DFT results

[DFT-PBEsol] InTaO4 (space group C2/m), -0.75% uniaxial strain along [010] (remark: without LO-TO splitting): highest-frequency Γ mode without LO–TO splitting = 896 cm⁻¹; vs measured: unstrained InTaO4 (P2/c): highest zone-centre phonon = 829 cm⁻¹ (powder, Raman scattering)
[PET-OMAD-S (machine-learned potential)] MgTaPt2 (space group Pmm2) (remark: without LO-TO splitting): highest-frequency Γ mode without LO–TO splitting = 289 cm⁻¹
[DFT (LDA)] Ba2SrSO6 (space group Fm-3m) (remark: without LO-TO splitting): highest-frequency Γ mode without LO–TO splitting = 763 cm⁻¹
[DFT-PBEsol] CaTa2O6 (space group P4/mmm) (remark: without LO-TO splitting): highest-frequency Γ mode without LO–TO splitting = 916 cm⁻¹
[PET-OMat-S (machine-learned potential)] Sn5Se3Te2 (space group Immm) (remark: without LO-TO splitting): highest-frequency Γ mode without LO–TO splitting = 140 cm⁻¹
[rVV10] AgBrCl (space group P21/m), +2% uniaxial strain along [010] (remark: without LO-TO splitting): highest-frequency Γ mode without LO–TO splitting = 219 cm⁻¹
[DFT-PBEsol] CdB2O4 (space group Cccm), +0.8% uniaxial strain along [100] (remark: without LO-TO splitting): highest-frequency Γ mode without LO–TO splitting = 1201 cm⁻¹
[hybrid DFT (HSE06)] RhCu2Al (space group I4/mmm) (remark: without LO-TO splitting): highest-frequency Γ mode without LO–TO splitting = 279 cm⁻¹
[hybrid DFT (HSE06)] Hf2C (space group P-3m1), on the lattice of Ta2C (remark: without LO-TO splitting): highest-frequency Γ mode without LO–TO splitting = 666 cm⁻¹
[DFT (r2SCAN)] wurtzite ZnO, -2% biaxial strain in the (10-10) plane (remark: without LO-TO splitting): highest-frequency Γ mode without LO–TO splitting = 550 cm⁻¹; vs measured: ZnO (P63mc): highest zone-centre phonon = 552 cm⁻¹ (the silent B1 mode, at 10 K, by inelastic neutron scattering, on a single crystal)
[EAM (force field)] B2 AuMg (space group Pm-3m), +1.5% biaxial strain in the (001) plane (remark: without LO-TO splitting): highest-frequency Γ mode without LO–TO splitting = 263 cm⁻¹
[DFT-PBEsol] ordered Na0.8K0.2H (space group R-3m) (remark: without LO-TO splitting): highest-frequency Γ mode without LO–TO splitting = 884 cm⁻¹
[DFT-PBEsol] CsICl6 (space group R-3m) (remark: without LO-TO splitting): highest-frequency Γ mode without LO–TO splitting = 279 cm⁻¹
[DFT (r2SCAN)] Cd3Zn3SeTe5 (space group P3m1), +3% uniaxial strain along [0001], other dimensions held (remark: without LO-TO splitting): highest-frequency Γ mode without LO–TO splitting = 206 cm⁻¹
[DFT-PBEsol] Sr2OTe (space group P4/nmm) (remark: without LO-TO splitting): highest-frequency Γ mode without LO–TO splitting = 397 cm⁻¹
[BEEF-vdW] ordered RbCl0.25Br0.75 (space group Pm-3m), +1.2% uniaxial strain along [110] (remark: without LO-TO splitting): highest-frequency Γ mode without LO–TO splitting = 95 cm⁻¹
[HISS] NbRuNiAl (space group F-43m) (remark: without LO-TO splitting): highest-frequency Γ mode without LO–TO splitting = 305 cm⁻¹
[hybrid DFT (HSE06)] Mg3SnS4 (space group P4/mmm), +1.8% shear strain between [100] and [001] (remark: without LO-TO splitting): highest-frequency Γ mode without LO–TO splitting = 319 cm⁻¹
[DFT (r2SCAN)] Nb3TiMo4 (space group P4/mmm) (remark: without LO-TO splitting): highest-frequency Γ mode without LO–TO splitting = 277 cm⁻¹
[DFT (r2SCAN)] Ni2Cl5F3 (space group Cm) (remark: not the ground state; doubtful; without LO-TO splitting): highest-frequency Γ mode without LO–TO splitting = 590 cm⁻¹
[hybrid DFT (HSE06)] KFe2IO6 (space group R3) (remark: without LO-TO splitting): highest-frequency Γ mode without LO–TO splitting = 749 cm⁻¹
[DFT (r2SCAN)] Sn6SiO8 (space group F-43m) (remark: without LO-TO splitting): highest-frequency Γ mode without LO–TO splitting = 832 cm⁻¹
[DFT (r2SCAN)] B5N2PAs2 (space group Cm) (remark: without LO-TO splitting): highest-frequency Γ mode without LO–TO splitting = 919 cm⁻¹
[hybrid DFT (HSE06)] Ni4NbV3 (space group I4/mmm) (remark: without LO-TO splitting): highest-frequency Γ mode without LO–TO splitting = 336 cm⁻¹
[vdW-DF-cx] CaAg5 (space group F-43m) (remark: without LO-TO splitting): highest-frequency Γ mode without LO–TO splitting = 274 cm⁻¹
[MACE-MPA-0 (machine-learned potential)] NiAg5 (space group Cmmm), +1.5% biaxial strain in the (001) plane (remark: without LO-TO splitting): highest-frequency Γ mode without LO–TO splitting = 161 cm⁻¹
[PET-OMAD-S (machine-learned potential)] TiCuAl (space group Immm) (remark: without LO-TO splitting): highest-frequency Γ mode without LO–TO splitting = 382 cm⁻¹
[HSE06+D3(BJ)] ordered ZnSi0.5Ge0.5Se3 (space group R3), -1.5% uniaxial strain along [0001] (remark: without LO-TO splitting): highest-frequency Γ mode without LO–TO splitting = 382 cm⁻¹
[rVV10] SiH3Br (space group Cmc21), at 1 GPa (remark: without LO-TO splitting): highest-frequency Γ mode without LO–TO splitting = 2246 cm⁻¹
[MACE-MPA-0 (machine-learned potential)] Hf2CN4 (space group P-3m1) (remark: without LO-TO splitting): highest-frequency Γ mode without LO–TO splitting = 2123 cm⁻¹
[MACE-MPA-0 (machine-learned potential)] Ga2SbBi (space group I-42d) (remark: without LO-TO splitting): highest-frequency Γ mode without LO–TO splitting = 192 cm⁻¹
[DFT-PBEsol] CrMoNi8 (space group P4/m) (remark: without LO-TO splitting): highest-frequency Γ mode without LO–TO splitting = 283 cm⁻¹